DFT results

At the MACE-MPA-0+D3(BJ) (machine-learned potential) level, SnSSe (space group #10) (+2% uniaxial strain along [001]) (remark: without LO-TO splitting) shows a highest zone-center phonon of 289 cm⁻¹.

According to DFT-r2SCAN, SiGe5N8 (space group #6) (+0.75% biaxial strain in the (010) plane) has a volume of 12 Å³ per atom.

At the DFT (LDA) level, an isolated sheet of HfSSe (+1% biaxial strain in its plane) shows an energy relative to the unstrained cell of 1.633 meV/atom and a mean in-plane stress, positive in tension of 0.930 N/m.

At the rev-vdW-DF2 level, litharge (PbO) shows a volume of 20 Å³ per atom. Experiment gives it a volume of 19.63 Å³/atom (78 K, diffraction).

According to PET-OMat-S (machine-learned potential), ScNb2AsS4 (space group #164) (remark: without LO-TO splitting) has a highest zone-center phonon of 421 cm⁻¹.

According to revPBE, TaHfC2 (space group P4/mmm) has a formation energy of -0.8 eV per atom.

At the rigid-ion Morse (force field) level, GeSiO4 (space group Pmn21) (+2.4% biaxial strain in the (001) plane) shows a volume of 9 Å³ per atom.

At the DFT-PBEsol level, Ta2Nb2VN5 (space group #44) (at 6 GPa) shows a density of states within about 0.2 eV of the Fermi level of 0.428 states/eV per atom.

According to PBE+D3(BJ), B2NP (space group #35) (at 4 GPa) has a volume of 11 Å³ per atom.

At the DFT-PBEsol level, BaSrHf2O6 (space group P4/mmm) (-1.2% uniaxial strain along [110]) shows a hole mass (harmonic mean over directions) of 1.169 m_e, an energy relative to the unstrained cell of -0.550 meV/atom and a uniaxial stress, positive in tension of -1.998 GPa.

According to DFT-PBE, Na3CoO3 (space group I-43m) (-0.75% uniaxial strain along [001]) has a volume of 16 Å³ per atom. As measured, unstrained Na3CoO3 (P-1) has a volume of 13.78 Å³/atom (diffraction).

According to DFT-PBE, BaSrTi2O6 (space group #99) has a calculated band gap of 1.8 eV. When BaSrTi2O6 (alloy, Pm-3m) is measured, the band gap is 3.46 eV (film, optical absorption edge).

At the DFT-r2SCAN level, VC (space group #225) (on the lattice of NbC) (remark: doubtful: the cells may be in different spin or electronic states, so their differences needn't come from the stated change; without LO-TO splitting) shows a highest zone-center phonon of 273 cm⁻¹.

According to rev-vdW-DF2, Sn2SSe (space group #31) (+1.5% biaxial strain in the (010) plane) has a lattice constant a of 4.174 Å, a lattice constant b of 11.42 Å, a lattice constant c of 4.469 Å, a density of 5.431 g/cm³, a mean distance to the nearest neighbour of 2.711 Å and a shortest distance from S to its first shell of neighbours of 2.637 Å.

At the DFT-PBE level, HfZrO4 (space group Pc) (+1% biaxial strain in the (100) plane) shows a longest distance from Zr to its first shell of neighbours of 2.334 Å and a strain normal to the (100) plane of -0.623 %.

At the PET-MAD-S 1.6 (machine-learned potential) level, InGa2AlS6 (space group R3) shows a formation energy of -0.8 eV per atom.

At the DFT-PBE level, H-LaBO3 (+2% uniaxial strain along [001]) shows a calculated smallest direct gap of 4.235 eV.

According to DFT-PBE, V2InC (space group #194) (+1.5% uniaxial strain along [1-100]) has a volume of 14 Å³ per atom.

According to DFT-PBEsol, InScNiO4 (space group #107) (on the lattice of LaScNiO4) has a calculated band gap of 0.0 eV.

According to SevenNet-l3i5 (machine-learned potential), Mn2InB2 (space group #65) has a formation energy of -0.2 eV per atom.

According to DFT-r2SCAN, Ge6Sn2Se7Te (space group #6) (+1.5% biaxial strain in the (001) plane) has an energy relative to the unstrained cell of 2.923 meV/atom and a mean in-plane stress, positive in tension of 1.279 GPa.

At the PET-OMAD-S+D3(BJ) (machine-learned potential) level, Si2GeN4 (space group P21/m) (-2% uniaxial strain along [010]) shows a lowest optical phonon at the zone centre (negative if imaginary) of 128.7 cm⁻¹.

At the DFT-r2SCAN level, SrAl2HfO6 (space group R32) (at 4 GPa) shows an electron effective mass of 0.76 electron masses.

According to DFT-PBE, B2 CoFe (space group Pm-3m) (-3.6% biaxial strain in the (001) plane) (remark: without LO-TO splitting) has a highest zone-center phonon of 262 cm⁻¹.

According to DFT-PBE, Mg2C2O3Se3 (space group C2) (remark: doubtful) has an electron effective mass of 1.81 electron masses.

At the MACE-MPA-0 (machine-learned potential) level, GaAlP2 (space group #115) (remark: without LO-TO splitting) shows a highest zone-center phonon of 416 cm⁻¹.

According to HSE06@PBE, TlCdI3 (space group #63) (on the lattice of TlGeI3) has a calculated smallest direct gap of 2.927 eV.

According to LAK, Ta6AlGeC4 (space group #187) has a density of states within about 0.4 eV of the Fermi level of 0.291 states/eV per atom.

According to PBEsol+D3, In2Ga2P3Sb (space group #38) has a formation energy of -0.2 eV per atom.

According to HSE03, BN (space group #42) has a calculated smallest direct gap of 5.648 eV. Experiment gives BN (hexagonal (layered), P63/mmc) a smallest direct gap of 6.42 eV (film, 300 K, photocurrent excitation spectroscopy).

At the PET-OMAD-S (machine-learned potential) level, CSi5N8 (space group #216) shows a volume of 8 Å³ per atom.

According to DFT (LDA), Sc2InN3 (space group #164) (+2% biaxial strain in the (0001) plane) (remark: without LO-TO splitting) has a highest zone-center phonon of 606 cm⁻¹.